DFT results

RPBE gives α-titanium (9 GPa) a volume per atom of 16.6 A^3/atom. When Ti (P63/mmc) at ambient pressure is measured, the volume is 17.66 Å³/atom (diffraction). r2SCAN gives γ-molybdenum monocarbide (10 GPa) a volume per atom of 10.1 A^3/atom. revTPSS gives barium (Ba) [Im3̄m, No. 229] a volume per atom of 61.5 A^3/atom. Measurements on it find a volume of 63.44 Å³/atom (300 K, diffraction). PBEsol gives rutile SnO2 [P42/mnm] (-3% biaxial strain in the (001) plane) a volume per atom of 11.7 A^3/atom. Experiment gives unstrained SnO2 (P42/mnm) a volume of 11.97 Å³/atom (diffraction). PET-OMAD-S (machine-learned potential) gives BaSrMg₄Sb₄ [C2/m, No. 12] a volume per atom of 30.6 A^3/atom. rSCAN predicts that zinc selenide (ZnSe) (uniaxial strain ε = +2% along [001]) has a volume per atom of 22.7 A^3/atom. Experiment gives unstrained ZnSe (F-43m) a volume of 22.76 Å³/atom (diffraction). SevenNet-0 (machine-learned potential) gives rock-salt yttrium monoselenide [Fm3̄m, No. 225] a volume per atom of 24.1 A^3/atom. As measured, YSe (Fm-3m) has a volume of 23.76 Å³/atom (diffraction). PBE+rVV10L predicts that NaInSe2 [R-3m] (+1.2% biaxial strain in the (0001) plane) has a volume per atom of 24.7 A^3/atom. As measured, unstrained NaInSe2 (R-3m) has a volume of 23.79 Å³/atom (diffraction). PBEsol gives zinc-blende ZnS [F-43m] (+0.5% uniaxial strain along [111]) a volume per atom of 19.3 A^3/atom. As measured, unstrained ZnS (F-43m) has a volume of 19.78 Å³/atom (diffraction). PBEsol gives TaAg3 [Pm-3m] a volume per atom of 17.1 A^3/atom. r2SCAN gives WC-type niobium nitride (under biaxial strain of +2% in the (112̄0) plane) a volume per atom of 11.2 A^3/atom. As measured, unstrained NbN (P-6m2) has a volume of 10.44 Å³/atom (diffraction). LDA gives O3-NaScO2 [R-3m] a volume per atom of 11.1 A^3/atom. As measured, it has a volume of 11.77 Å³/atom (diffraction). MACE-MPA-0 (machine-learned potential) predicts that B₂PSb [R3m, No. 160] (uniaxial strain ε = +1.5% along [0001]) has a volume per atom of 15.2 A^3/atom. LDA gives zinc-blende CdTe [F-43m] a volume per atom of 32.6 A^3/atom. Measurements on CdTe (F-43m) find a volume of 34.01 Å³/atom (diffraction). PET-OMat-S (machine-learned potential) predicts that Na₂HgO₂ [I4/mmm, No. 139] (under biaxial strain of -3% in the (001) plane) has a volume per atom of 15.3 A^3/atom. Experiment gives unstrained Na2HgO2 (I4/mmm) a volume of 15.49 Å³/atom (diffraction). RPBE predicts that NiSn₂ [P3̄m1, No. 164] has a volume per atom of 21.5 A^3/atom. PBE predicts that w-boron nitride has a volume per atom of 6.0 A^3/atom. Experimentally, BN (F-43m) has a volume of 5.91 Å³/atom (diffraction). EAM (force field) gives D03 Cu₃Al (15 GPa) a volume per atom of 10.6 A^3/atom. LDA gives ordered Cs₀.₅Rb₀.₅F [P4/mmm, No. 123] a volume per atom of 22.6 A^3/atom. LDA gives W₃Ni [Pm3̄m, No. 221] a volume per atom of 14.0 A^3/atom. LDA predicts that beta-mercury sulfide [F4̄3m, No. 216] has a volume per atom of 24.7 A^3/atom. When it is measured, the volume is 25.05 Å³/atom (diffraction). PET-OMat-S (machine-learned potential) predicts that TaMoN2 [Pmm2] has a volume per atom of 10.6 A^3/atom. PBE predicts that gold (Au) (under biaxial strain of -2% in the (001) plane) has a volume per atom of 18.1 A^3/atom. Experiment gives unstrained Au (Fm-3m) a volume of 16.96 Å³/atom (diffraction). PBEsol gives CdPdF₆ [R3̄, No. 148] a volume per atom of 13.6 A^3/atom. Experimentally, it has a volume of 13.40 Å³/atom (diffraction).